{"formula": "Sb2Te3", "sg": "R-3m", "case": "freestanding sheet, 1-layer slab", "xc": "r2SCAN+rVV10", "calculated direct band gap [eV]": 0.923}
{"formula": "ordered GaTe0.5S0.5", "sg": "R3m", "case": "freestanding sheet, 2-layer", "xc": "r2SCAN+D3(BJ)", "calculated direct band gap [eV]": 0.816}
{"formula": "K2PdC2", "sg": "P-3m1", "xc": "HSE06@PBE", "calculated direct band gap [eV]": 2.391, "measured": "smallest direct gap 2.55 eV (powder, diffuse reflectance)"}
{"formula": "ScCu2InO4(11-20)", "sg": "P-3m1", "case": "slab thickness = 6.4 Å", "xc": "WC", "calculated direct band gap [eV]": 0.715}
{"formula": "Li2Sr2CTe(100)", "sg": "Pmn21", "case": "slab thickness = 4.1 Å", "xc": "PBE+D3(BJ)", "calculated direct band gap [eV]": 0.436}
{"formula": "ordered Sc0.5Al0.5N(110)", "sg": "P4/mmm", "case": "slab thickness = 8.7 Å", "xc": "HSEsol", "calculated direct band gap [eV]": 2.487}
{"formula": "cubic double perovskite Ba2YNbO6", "xc": "PBEsol", "calculated direct band gap [eV]": 3.049, "measured": "band gap 3.8 eV (powder, diffuse reflectance)"}
{"formula": "ordered Ga0.5Al0.5N(11-20)", "sg": "P3m1", "case": "slab thickness = 4.7 Å", "xc": "LDA", "calculated direct band gap [eV]": 1.604}
{"formula": "Al3PAs2", "sg": "I-4m2", "case": "(100) surface, 4.0 Å film", "xc": "PBEsol+D3(BJ)", "calculated direct band gap [eV]": 2.232}
{"formula": "BiSb3Se2Te4", "sg": "Cm", "xc": "r2SCAN+D3(BJ)", "calculated direct band gap [eV]": 0.251}
{"formula": "Ge2Sb2Te5", "sg": "Cm", "case": "(010) surface, 12.0 Å film", "xc": "optB88-vdW", "calculated direct band gap [eV]": 0.584, "measured": "bulk Ge2Sb2Te5 (alloy, P-3m1): optical gap 0.5 eV (optical absorption edge)"}
{"formula": "ScHgGaO4", "sg": "R3m", "xc": "HSE06", "calculated direct band gap [eV]": 2.316}
{"formula": "ZnSb2O6(001)", "sg": "P42/mnm", "case": "slab thickness = 14.0 Å", "xc": "PBEsol", "calculated direct band gap [eV]": 0.734, "measured": "bulk ZnSb2O6 (P42/mnm): band gap 3.31 eV (single crystal, 295 K, UV-vis absorption edge)"}
{"formula": "Si2Ge2H", "case": "freestanding sheet, outermost H replaced by F", "xc": "HSE06@PBE", "calculated direct band gap [eV]": 1.271}
{"formula": "AlBAsSb(11-20)", "sg": "R3m", "case": "slab thickness = 7.8 Å", "xc": "r2SCAN+D3(BJ)", "calculated direct band gap [eV]": 0.616}
{"formula": "C(10-11)", "sg": "R-3", "case": "10.2 Å slab, dangling bonds saturated with H", "xc": "HSE06@PBE", "calculated direct band gap [eV]": 5.028, "measured": "bulk C (diamond, Fd-3m): smallest direct gap 7.5 eV (approximate)"}